We ran HISS on ordered In0.5Ga0.5S (P3m1, trigonal) and found that its calculated minimum direct band gap is 2.375 eV.
When TiOs2Sn (Fm-3m, cubic) is calculated with HSE06 hybrid DFT, the calculated minimum direct band gap is 1.357 eV, the G_VRH is 147.7 GPa, the Hill Young's modulus EH is 374.0 GPa, the elastic stiffness coefficient c11 is 450.6 GPa, the elastic stiffness coefficient c12 is 174.5 GPa and the elastic stiffness coefficient c44 is 154.4 GPa.
When In2AlP3 (P6_3mc, hexagonal) is calculated with HSE06 hybrid DFT, the calculated minimum direct band gap is 2.052 eV.
We ran HISS on Ba2CdB2O6 (C2/m, monoclinic) and found that its calculated minimum direct band gap is 6.058 eV.
We ran revPBE0 on MnRe3Ga4Si4 (I4mm, tetragonal) (+3% strain applied along the [110] axis) and found that its calculated minimum direct band gap is 1.515 eV.
When SrAlInSnO6 (R3, rhombohedral) is calculated with evGW0@r²SCAN, the calculated minimum direct band gap is 4.376 eV.
When Ca3PtO4 (I4/mmm) is calculated with r2SCAN meta-GGA, the calculated minimum direct band gap is 2.984 eV.
We ran SCAN+rVV10 on ordered Ba0.5Ca0.5Te (P6_3/mmc, hexagonal) and found that its calculated minimum direct band gap is 2.386 eV.
When Rb2AuBr (R-3m, rhombohedral) is calculated with HSE06 hybrid DFT, the calculated minimum direct band gap is 3.579 eV.
We ran HSE06 hybrid DFT on antiperovskite Mg3NBi (at 5 GPa) and found that its calculated minimum direct band gap is 1.620 eV.
When BaAg2Se2 (I4_1/amd, tetragonal) is calculated with vdW-DF-cx, the calculated minimum direct band gap is 1.836 eV.
We ran r²SCAN0+SOC on ordered Cd0.8Hg0.2Se0.2Te0.8 (I-4, tetragonal) (-1.2% strain applied along the [110] axis) and found that its calculated minimum direct band gap is 1.771 eV, its E_strained − E_unstrained is 0.531 meV/atom and its σ_uniaxial (tensile > 0) is -0.420 GPa.
We ran r²SCAN+D4 on γ-InSe (R3m, rhombohedral) (at 3 GPa) and found that its calculated minimum direct band gap is 0.898 eV. In the lab, InSe (rhombohedral, R3m) at ambient pressure shows a smallest direct gap of 1.35 eV.
We ran DFT (PBEsol) on 15R-SiC (R3m) (-0.8% biaxial strain in the (11-20) plane) and found that its calculated minimum direct band gap is 3.135 eV. Experimentally, unstrained SiC (cubic, F-43m) has a smallest direct gap of 6.0 eV (300 K).
We ran WC on wurtzite InP (P63mc) (-0.75% uniaxial strain along [1-100]) and found that its calculated minimum direct band gap is 0.590 eV. In the lab, InP (P63mc) shows a band gap of 1.42 eV (nanostructure, 300 K, photoluminescence).
When BeZnGe2As4 (I-42m, tetragonal) is calculated with HSE06 hybrid DFT, the calculated minimum direct band gap is 0.731 eV and the hole effective mass (harmonic mean over directions) is 0.143 mₑ.
We ran GAM on RbCdP (P6_3/mmc, hexagonal) (at the lattice parameters of KCdP) and found that its calculated minimum direct band gap is 0.572 eV.
We ran r²SCAN+D3(BJ)-ATM on Sr2LuBiO6 (C2/m, monoclinic) and found that its calculated minimum direct band gap is 2.684 eV.
We ran HSE06+D3(BJ) on InGaS3 (Cmc21) (-2% uniaxial strain along [100]) and found that its calculated minimum direct band gap is 3.102 eV, its E_strained − E_unstrained is 2.963 meV/atom and its σ_uniaxial (tensile > 0) is -2.201 GPa. Experiment gives unstrained InGaS3 (P61) a band gap of 2.73 eV (imaging spectroscopic ellipsometry).
When ordered Mg0.25Zn0.75S0.5Te0.5 (C2, monoclinic) (+1.6% strain applied along the [100] axis) is calculated with GW (G0W0@r²SCAN), the calculated minimum direct band gap is 2.977 eV.
When AlB5Sb5As (Pm, monoclinic) is calculated with r²SCAN+D3(BJ), the calculated minimum direct band gap is 0.770 eV.
We ran HSE06 hybrid DFT on ordered CdSe0.125Te0.875 (P-4m2, tetragonal) and found that its calculated minimum direct band gap is 1.449 eV.
We ran r²SCAN+rVV10 on HfS3 (P2_1/m, monoclinic) (strained +1.8% in shear between [100] and [010]) and found that its calculated minimum direct band gap is 1.447 eV. In experiments on HfS3 (monoclinic ZrSe3-type, P21/m), the smallest direct gap is 2.3 eV (nanostructure, UV-vis-NIR absorption).
We ran vdW-DF-C09 on ordered In0.5Ga0.5P0.5As0.5 (Pmm2, orthorhombic) and found that its calculated minimum direct band gap is 0.195 eV.